Simulation summary

an optimally tuned hybrid (PBE-based) predicts that ZnMgTe<sub>2</sub> [I-42d] has a tuned short-range Hartree–Fock exchange fraction of 39.8 % and a spread of the Wannier function used for tuning of 3.06 Å².
r2SCAN+rVV10 gives AgCoP2Se6 [P-31c] a calculated E<sub>g</sub>^dir of 0.75 eV.
r2SCAN+D4 predicts that HfOS [P3m1] has a total magnetic moment per atom of 0.00 μ_B/atom.
r²SCAN gives Ga<sub>4</sub>YbEu [P-6m2] a volumetric mass density of 7.88 g/cm³, an energy relative to competing phases of 4 meV atom⁻¹, a cohesion energy of 3.24 eV atom⁻¹ and a D(E<sub>F</sub>) of 0.23 per eV per atom.
HSE06 gives Pa<sub>2</sub>O<sub>4</sub>S [R-3m] a calculated band-gap energy of 2.37 eV.
PBE gives KClO3 [P63mc] a volume per atom of 23.6 Å3/atom. Measurements on KClO3 (P21/m) find a volume of 17.05 Å³/atom (diffraction).
r2SCAN (on a learned potential's structures, which DFT didn't relax again where its forces were small, with any size correction from that potential's own relaxations) gives Li<sub>2</sub>SiO<sub>3</sub> [Cmc2<sub>1</sub>] (ion: Li, by: vacancy, directions: 3) a 3D Li vacancy migration barrier of 0.84 eV.
PBE predicts that SnPdGd [P-62m] has a volume per atom of 22.5 Å3/atom. Experimentally, SnPdGd (Pnma) has a volume of 22.08 Å³/atom (diffraction).
r²SCAN predicts that Y3MgH4 [P4/mmm] has a formation energy of -0.62 eV atom⁻¹.
r2SCAN+U gives double perovskite UMnSr<sub>2</sub>O<sub>6</sub> a volumetric mass density of 6.57 g/cm³. As measured, it has a density of 6.6 g/cm³ (distorted perovskite, from lattice constant, X-ray).
HSE06 gives Ba$_2$AcTaO$_6$ [I4/m] a calculated E<sub>g</sub>^dir of 5.27 eV.
r2SCAN+rVV10 gives Y3CBr3 [R-3] a calculated band-gap energy of 0.00 eV.
HSE06 gives chalcopyrite AgInS2 [I-42d] a total magnetic moment per atom of 0.00 μ_B/atom.
r²SCAN predicts that CsC2N3 [P-62m] has a formation energy of -0.23 eV atom⁻¹.
r2SCAN+rVV10 predicts that NaBC [P-6m2] has a total magnetic moment per atom of 0.00 μ_B/atom.
r²SCAN gives ReCoIr4 [Amm2] a formation energy of -0.06 eV atom⁻¹.
r2SCAN+rVV10 predicts that Ag<sub>2</sub>BaGeS<sub>4</sub> [I-42m] has a total magnetic moment per atom of 0.00 μ_B/atom.
HSE06 gives CuNa<sub>2</sub>N [C2/c] a total magnetic moment per atom of 0.00 μ_B/atom.
HSE06 gives HfLuO<sub>3</sub>F [P-1] a volume per atom of 12.4 Å3/atom.
r2SCAN+D4 gives C4H10O3Se3 [P1] a total magnetic moment per atom of 0.00 μ_B/atom.
r²SCAN predicts that Ge<sub>3</sub>VO<sub>8</sub>H [Pm] has a volume per atom of 9.0 Å3/atom.
HSE06 gives AgSbSe<sub>2</sub> [R-3m] a calculated band-gap energy of 0.25 eV. When AgSbSe2 (Fm-3m) is measured, the band gap is 0.58 eV (298 K).
PBE gives orthorhombic Pd2DySi [Pnma] (remark: 4f moments left out) a total magnetic moment per atom of 0.00 μ_B/atom. In the lab, Pd2DySi (Pnma) shows a saturation moment per atom of 1.84 μB (Fe3C type).
r²SCAN predicts that Pb2Th3O8 [P4/mmm] has a formation energy of -3.26 eV atom⁻¹.
r2SCAN+U gives VCrO<sub>2</sub> [P2/c] a formation energy of -1.91 eV atom⁻¹.
HSE06 predicts that CuYS<sub>2</sub> [P2<sub>1</sub>/c] has a calculated band-gap energy of 2.25 eV.
HSE06 predicts that VAg<sub>4</sub>KO<sub>4</sub> [F-43m] has a calculated E<sub>g</sub>^dir of 3.44 eV.
an optimally tuned hybrid (PBE-based, with a spin-orbit correction) gives LiSbO3 [R-3] a calculated band gap indirectness (E<sub>dir</sub> − E<sub>g</sub>) from the optimally tuned hybrid of 0.16 eV.
r²SCAN predicts that PbIn<sub>3</sub>Sc<sub>4</sub> [Im-3m] has a volumetric mass density of 6.60 g/cm³, a cohesion energy of 3.70 eV atom⁻¹ and a D(E<sub>F</sub>) of 0.69 per eV per atom.
r2SCAN+rVV10 gives tetragonal MnKO4 [I4_1/a] a bulk modulus B of 29 GPa.
PBE gives BeIr<sub>5</sub>Mg<sub>2</sub>B<sub>2</sub> [P4/mbm] a volumetric mass density of 13.90 g/cm³, an energy relative to competing phases of -62 meV atom⁻¹, a cohesion energy of 6.09 eV atom⁻¹ and a D(E<sub>F</sub>) of 0.42 per eV per atom.
r²SCAN gives BaN2 [C2/c] a volume per atom of 18.5 Å3/atom. When BaN2 (C2/c) is measured, the volume is 18.37 Å³/atom (295 K, diffraction).